MgGa (I41/a): theory against experiment

Formation energy
- calculated, PBE: -0.152 eV/atom
- calculated, PBEsol: -0.167 eV/atom
- calculated, r2SCAN: -0.166 eV/atom
- expt.: -21.07 kJ/mol, or -0.1092 eV/atom (formation enthalpy, derived from measured fusion and liquid mixing enthalpies, fusion and mixing calorimetry)

Volume
- calculated, r2SCAN: 18.97 Å³/atom
- calculated, PBE: 19.7 Å³/atom
- calculated, PBEsol: 18.94 Å³/atom
- expt.: 19.16 Å³/atom (diffraction)